Computed values

Compound & Symmetry & Case & Method & Remark & Result & measured \\
\hline
Pb$_2$CGe & R3m & - & DFT-PBE & - & second-order elastic constant C$_{33}$ 88.38 GPa; second-order elastic constant C$_{44}$ 19.60 GPa & - \\
WMoO6 & - & sheet & DFT (LDA) & doubtful & IP 8.4 eV & - \\
MgCu$_3$O$_4$ & P3m1 & - & PET-OMat-S (machine-learned potential) & - & second-order elastic constant C$_{44}$ 21.69 GPa & - \\
Ag$_4$AsF & R$\bar{3}$m & at 10 GPa & WC & - & density of electronic states g(E) within roughly 0.2 eV on either side of the Fermi level 0.166 states/eV per atom & - \\
ordered GaSe$_{0.5}$S$_{0.5}$ & P$\bar{6}$m2 & - & PBE+D3 & - & calculated minimum direct energy gap 1.010 eV & - \\
GaAlAsSb & P3m1 & - & rSCAN & - & enthalpy of formation -0.3 eV/atom & - \\
4H-SiC & - & +1% uniaxial strain along [0001] & PBE+D3(BJ) & - & calculated minimum direct energy gap 3.308 eV & unstrained SiC (3C, F-43m): smallest direct gap = 6.0 eV (298 K) \\
Hf$_3$Al$_3$C$_5$ & P6$_3$/mmc & -1% biaxial strain in the (0001) plane & rSCAN & - & density of electronic states g(E) within roughly 0.4 eV on either side of the Fermi level 0.075 states/eV per atom & - \\
Al6N5P & Cm & -3% biaxial strain in the (001) plane, other dimensions held & DFT-PBE & - & electron band mass 0.29 m₀ & - \\
Rb$_2$TeCl$_3$Br$_3$ & R3m & - & LAK & doubtful & electron band mass 0.47 m₀ & - \\
KLi$_6$BiO$_6$ & R$\bar{3}$m & - & GLLB-SC & doubtful & m$_h$* (harmonic average over directions) 1.695 m₀ & - \\
LaCu$_2$ & P6/mmm & - & SevenNet-l3i5 (machine-learned potential) & - & volume 21 Å³ per atom & volume = 20.76 Å³/atom (diffraction) \\
Nb3WNi4Si4 & Pm & -1.6% biaxial strain in the (001) plane & PET-MAD-S 1.6 (machine-learned potential) & - & volume 13 Å³ per atom & - \\
BeZnO2 & P3m1 & - & SevenNet-0 (machine-learned potential) & - & volume 10 Å³ per atom & - \\
ZrSSe & P3m1 & - & PBE+D3(BJ) & - & volume 23 Å³ per atom & - \\
Ba$_2$RuNbO$_6$ & P4/mmm & +3% biaxial strain in the (110) plane & MS2 & - & magnetization M 0.1 Bohr magnetons per atom & - \\
ordered NaTa$_{0.5}$Nb$_{0.5}$O$_3$ & Pmm2 & - & DFT-r2SCAN & - & volume 12 Å³ per atom & - \\
HfNb$_4$N$_5$ & I4/mmm & -0.75% uniaxial strain along [001] & DFT-PBE & - & density of electronic states g(E) within roughly 0.2 eV on either side of the Fermi level 0.384 states/eV per atom; strain-induced change in total energy 1.074 meV per atom; longitudinal stress in uniaxial tension (+) or compression (−) -3.854 GPa & - \\
C15 HfZn$_2$ & Fd$\bar{3}$m & - & MACE-MPA-0 (machine-learned potential) & - & isotropic aggregate V$_P$ 4.217 km s⁻¹; v$_t$ (polycrystal) 2.388 km s⁻¹; Debye temperature from elastic constants 310.9 K & Debye temperature = 289 K (cubic Laves, MgCu2 type, calorimetric, low-temperature heat capacity) \\
WRuO$_4$ & P$\bar{6}$m2 & - & DFT (LDA) & - & density of electronic states g(E) within roughly 0.2 eV on either side of the Fermi level 0.687 states/eV per atom; spin polarization P close to the Fermi level 8.69 %; largest local spin magnetic moment μ$_{spin}$ 0.333 Bohr magnetons & - \\
SnSi3 & R3m & - & DFT-PBEsol & - & volume 23 Å³ per atom & - \\
MgZnHgTe$_3$ & Imm2 & - & DFT-r2SCAN & - & volume 33 Å³ per atom & - \\
Ba2CoWO6 & Fm-3m & +1.5% (001) biaxial strain & r2SCAN+rVV10 & - & spin polarization P close to the Fermi level -100 %; largest local spin magnetic moment μ$_{spin}$ 2.704 Bohr magnetons & unstrained Ba2CoWO6 (cubic double perovskite, rock-salt ordered, Fm-3m): ordered moment = 2 μB (powder, for Co, 2 K, neutron diffraction) \\
RbFeTe2 & C2/c & on the lattice of KFeTe2 & MS2 & - & largest local spin magnetic moment μ$_{spin}$ 3.093 Bohr magnetons & - \\